First-principles data

[r2SCAN+U+rVV10] rock-salt CaO [Fm-3m], no spin: mean atomic volume = 13.7 Å³ per atom; vs experiment: CaO (Fm-3m): volume 13.91 Å³/atom (diffraction)
[r2SCAN+rVV10] NaSc3Se4 [P63/mmc]: mean atomic volume = 21.5 Å³ per atom
[r2SCAN+rVV10] Tl3BiCl6 [P42/m]: mean atomic volume = 29.0 Å³ per atom
[DFT-PBEsol] Mn5B6 [Cmmm]: mean atomic volume = 7.8 Å³ per atom
[DFT-r2SCAN] Mg2Sc3CrS8 [R-3m]: mean atomic volume = 20.9 Å³ per atom
[DFT-r2SCAN] MgAl36N36 [P3m1], no spin: mean atomic volume = 10.5 Å³ per atom
[PBE0] ZrGeO4 [I41/a]: mean atomic volume = 10.4 Å³ per atom; vs experiment: volume 10.41 Å³/atom (diffraction)
[DFT-r2SCAN] SmTaN2 [Pnma]: mean atomic volume = 13.1 Å³ per atom
[r2SCAN+rVV10] Hf3V3N [Fd-3m]: mean atomic volume = 15.4 Å³ per atom
[DFT-r2SCAN] Na6Sr18CdRu5O36 [P-3]: mean atomic volume = 14.1 Å³ per atom
[r2SCAN+rVV10] RaSc2O2 [I4/mmm]: mean atomic volume = 24.8 Å³ per atom
[DFT-r2SCAN] Ba2MgAsP [Cmc21]: mean atomic volume = 31.7 Å³ per atom